Simulation summary

cubic CrN
functional: MS2
polycrystalline shear modulus G: 195 GPa
E (polycrystalline average): 472 GPa
isotropic Poisson's ratio: 0.211
second-order elastic constant C$_{11}$: 632 GPa
second-order elastic constant C$_{12}$: 92.1 GPa
second-order elastic constant C$_{13}$: 92.1 GPa
expt.: Young's modulus = 400 GPa (B1-NaCl); CrN (Fm-3m): Poisson's ratio = 0.22 (film), C11 = 540 GPa (film, X-ray diffraction strain analysis of a polycrystalline coating)

monoclinic GeP (C2/m), on the r2SCAN+rVV10 structure
functional: DD-r2SCANH with spin-orbit coupling
calculated electronic band gap: 1.11 eV
expt.: band gap = 0.9 eV